At the PBE level, A15 V3Sn (space group Pm-3n) shows a bulk elastic modulus of 163 GPa.
At the r2SCAN level, Tc2FeBe3 (space group P63/mmc) shows a bulk elastic modulus of 215 GPa.
At the r2SCAN+rVV10 level, Rb3AuS2 (space group R-3c) shows a bulk elastic modulus of 22 GPa.
According to r2SCAN, Re8In2P (space group P4/mmm) has a bulk elastic modulus of 217 GPa.
At the r2SCAN+U level, NiPtGe2O6 (space group Cmmm) shows a bulk elastic modulus of 208 GPa.
According to r2SCAN, Cu3Al (space group I4/mmm) has a bulk elastic modulus of 152 GPa.
At the r2SCAN level, SrRhPdHg (space group R3m) shows a bulk elastic modulus of 95 GPa.
At the r2SCAN level, BaIr2Ga2 (space group I4/mmm) (no spin) shows a bulk elastic modulus of 71 GPa.
According to r2SCAN, SrRu2Si2 (space group I4/mmm) has a bulk elastic modulus of 78 GPa.
According to r2SCAN, CaMg2Ir4Ge2 (space group I4/mmm) has a bulk elastic modulus of 136 GPa.
In the lab, Al4C3 (R-3m) shows a bulk modulus of 233 GPa. According to PBE, rhombohedral tetraaluminium tricarbide has a bulk elastic modulus of 159 GPa.
At the r2SCAN level, LiSiBO4 (space group I-4) shows a bulk elastic modulus of 96 GPa.
At the r2SCAN level, LuHg2 (space group P6/mmm) shows a bulk elastic modulus of 78 GPa.
At the r2SCAN level, TiGa (space group I41/amd) shows a bulk elastic modulus of 124 GPa.
At the r2SCAN level, LuMgAu2 (space group Fm-3m) shows a bulk elastic modulus of 100 GPa.
At the r2SCAN+rVV10 level, CaPdF4 (space group I4/mcm) (no spin) shows a bulk elastic modulus of 91 GPa.
At the r2SCAN level, ThPa2Hf2P5 (space group P63/mmc) shows a bulk elastic modulus of 135 GPa.
At the r2SCAN level, LiAg3O2 (space group Ibam) shows a bulk elastic modulus of 80 GPa.
At the r2SCAN level, NaNbS2 (space group P63/mmc) shows a bulk elastic modulus of 83 GPa.
According to r2SCAN+U, CeMgF6 (space group P42/m) has a bulk elastic modulus of 68 GPa.
According to r2SCAN+rVV10, B3O3S (space group P-1) has a bulk elastic modulus of 41 GPa.
As measured, CsCuCl3 (distorted hexagonal perovskite, P6522) has a bulk modulus of 17 GPa (300 K, synchrotron powder XRD in diamond anvil cell). According to r2SCAN+rVV10, caesium copper trichloride (CsCuCl3) (space group I4/mcm) has a bulk elastic modulus of 24 GPa.
At the r2SCAN level, NaTiTaO5 (space group P21/m) shows a bulk elastic modulus of 65 GPa.
According to r2SCAN, Rb2Hg7 (space group P-3m1) has a bulk elastic modulus of 17 GPa.
At the r2SCAN level, IrF3 (space group R-3c) shows a bulk elastic modulus of 67 GPa.
At the r2SCAN level, Mn7Ga (space group Im-3m) shows a bulk elastic modulus of 83 GPa.
According to r2SCAN, Na3Co3Ge2O10 (space group C2/m) has a bulk elastic modulus of 117 GPa.
According to PBE, Ni2B7P11 (space group Imm2) has a bulk elastic modulus of 154 GPa.
According to r2SCAN, LiCd4Bi3 (space group R-3m) has a bulk elastic modulus of 31 GPa.
At the r2SCAN level, Ca2Ir2Si (space group Immm) shows a bulk elastic modulus of 105 GPa.
According to PBE, Zr5Bi3 (space group C2/c) has a bulk elastic modulus of 98 GPa.
At the r2SCAN+rVV10 level, Cs2HgGeTe4 (space group I-42m) shows a bulk elastic modulus of 19 GPa.